Calculated properties

half-Heusler SnAuY in F$\bar{4}$3m, cubic by r²SCAN → bulk modulus B 89 GPa
Ba2HfNbTe6 in P2/m by r²SCAN → calculated bandgap energy 0.0 eV
trigonal MoAuN in P3m1, trigonal by r²SCAN → ΔE$_{f}$ -0.3 eV/atom
BSe in R-3m by r2SCAN+rVV10 → ΔE$_{f}$ -0.2 eV/atom
orthorhombic IrCo$_{2}$O$_{4}$ in C222$_{1}$, orthorhombic by r2SCAN+U → volumetric mass density 8.06 g/cc, energy above the convex hull of competing phases 69 meV per atom, DOS(E$_{F}$) 0.22 per eV per atom
(111) tetragonal WTa$_{3}$ surface in P4/mmm, tetragonal by r²SCAN → vacuum work function 4.5 eV
CoWO3(CO3) in R3 by r2SCAN+U+rVV10 → atomic volume 10 Å^3/atom
orthorhombic BeNiB in Pnma, orthorhombic by r²SCAN → ΔE$_{f}$ -0.2 eV/atom
monoclinic BiGeSe$_{4}$ in C2/m, monoclinic by r2SCAN+rVV10 → volumetric mass density 5.59 g/cc, energy above the convex hull of competing phases 84 meV per atom, E$_{coh}$ per atom 3.15 eV/atom, DOS(E$_{F}$) 0.09 per eV per atom
monoclinic NiZr$_{2}$Ge$_{2}$ in C2/m, monoclinic by r²SCAN → magnetic moment per atom 0.0 μB per atom
C26H22O2N6S16 in P-1 by HSE06+D3 → ΔE$_{f}$ 0.1 eV/atom
Cu2P2O7 in Cmcm by r2SCAN+rVV10 → volumetric mass density 4.01 g/cc, energy above the convex hull of competing phases 60 meV per atom, E$_{coh}$ per atom 5.00 eV/atom; vs experimental value: Cu2P2O7 (C2/c): density = 4.15 g/cm³
NiAs-type FeS in P6$_{3}$/mmc, hexagonal by r2SCAN+rVV10 → atomic volume 15 Å^3/atom; vs experimental value: volume = 14.47 Å³/atom (diffraction)
monoclinic GaCu$_{5}$O$_{3}$S in P2$_{1}$/c, monoclinic by r2SCAN+rVV10 → atomic volume 12 Å^3/atom
tetragonal Mn$_{2}$V in I4/mmm, tetragonal by r²SCAN → atomic volume 14 Å^3/atom
cubic Fe$_{2}$Mo$_{3}$SiC in Fd$\bar{3}$m, cubic by r²SCAN → volumetric mass density 8.49 g/cc, energy above the convex hull of competing phases -54 meV per atom, E$_{coh}$ per atom 5.77 eV/atom, DOS(E$_{F}$) 0.32 per eV per atom